Task: estimate the DFT (r2SCAN) result for CSi [Cm] (at 3 GPa).
Answer: cell volume per atom 10.4 Å³/atom
Experimentally, CSi (27-layer polytype, R3m) at ambient pressure has a volume of 10.34 Å³/atom (diffraction).

Task: estimate the SevenNet-l3i5 (machine-learned potential) result for NaMgAgF6 [P312].
Answer: cell volume per atom 14.1 Å³/atom

Task: estimate the PET-OMat-S (machine-learned potential) result for HgTl2PbBr4 [C2/m] (-0.75% biaxial strain in the (010) plane).
Answer: cell volume per atom 36.9 Å³/atom

Task: estimate the DFT (PBEsol) result for AlHfSe [P4/nmm].
Answer: cell volume per atom 18.8 Å³/atom

Task: estimate the hybrid DFT (HSE06) result for P₄Pd₂Sr [I4/mmm].
Answer: cell volume per atom 19.3 Å³/atom

Task: estimate the r2SCAN+D3(BJ) result for NbP₂ [C2/m] (-0.5% biaxial strain in the (001) plane).
Answer: cell volume per atom 15.7 Å³/atom

Q: What does SevenNet-l3i5 (machine-learned potential) give for LaLi₃Sb₂ [P-3m1]?
A: The cell volume per atom is 23.2 Å³/atom.

Task: estimate the DFT (r2SCAN) result for ordered Ba₀.₅Sr₀.₅Cd₂ZnAg [Amm2].
Answer: cell volume per atom 24.8 Å³/atom